First-principles data

Bi2In4SeS7 (space group No. 8) by SevenNet-0 (machine-learned potential) → volume 27 Å³/atom
V3SiC (space group Cmcm) by r2SCAN+rVV10 → volume 11 Å³/atom
In2V4CN (space group No. 164) by PBEsol → volume 13 Å³/atom
SrAuZnSi2 (space group I-4m2) by r²SCAN → volume 19 Å³/atom
Y6C2N (space group No. 12) by r²SCAN → volume 22 Å³/atom
VPt (space group P4/mmm) by r2SCAN+SOC → volume 14 Å³/atom; vs experiment: volume 14.08 Å³/atom (diffraction)
Pb2Ru2YLaSi2 (space group No. 2) by HSE06 → volume 21 Å³/atom
Cd3ZnHg2S2Se4 (space group No. 1) by PBEsol (remark: doubtful: it relaxed to a cell whose proportions differ from the given one's by over 8%) → volume 26 Å³/atom
TaMnCa2O6 (space group No. 11) by SevenNet-0 (machine-learned potential) → volume 12 Å³/atom
BiAg2Ca2Sb (space group No. 26) by SevenNet-l3i5 (machine-learned potential) → volume 26 Å³/atom
IrRuCaSi2 (space group No. 119) by PBEsol → volume 17 Å³/atom
Ni4AuV (space group No. 216) by PBEsol → volume 12 Å³/atom
ZnCdGaNO2 (space group P21) by r²SCAN → volume 13 Å³/atom
MoW2Ta3 (space group No. 65) by PET-OMAD-S (machine-learned potential) → volume 16 Å³/atom
ZrNb3Al2C2 (space group P3m1) by PBEsol → volume 15 Å³/atom
Mn2Fe4MgZnN2 (space group I4/mmm) by PET-OMat-S (machine-learned potential) → volume 11 Å³/atom
CaTl2PbBr6 (space group R3) by SevenNet-0 (machine-learned potential) → volume 38 Å³/atom
NbRuO4 (space group No. 109) by SevenNet-l3i5 (machine-learned potential) → volume 12 Å³/atom
Mn2TiO6 (space group No. 162) by PBEsol (remark: not the ground state) → volume 9 Å³/atom
Pd5Cu2Sb (space group I4/mmm) by PBEsol → volume 14 Å³/atom
Nb5TiGe3 (space group No. 146) by PBEsol → volume 18 Å³/atom
Au2Ir2Rh3RuMg8 (space group No. 6) by r²SCAN → volume 15 Å³/atom
PdRb2Cl3I (space group No. 38) by PET-MAD-S 1.6+D3(BJ) (machine-learned potential) → volume 34 Å³/atom
Ti5O (space group C2/c) by r2SCAN+rVV10 → volume 15 Å³/atom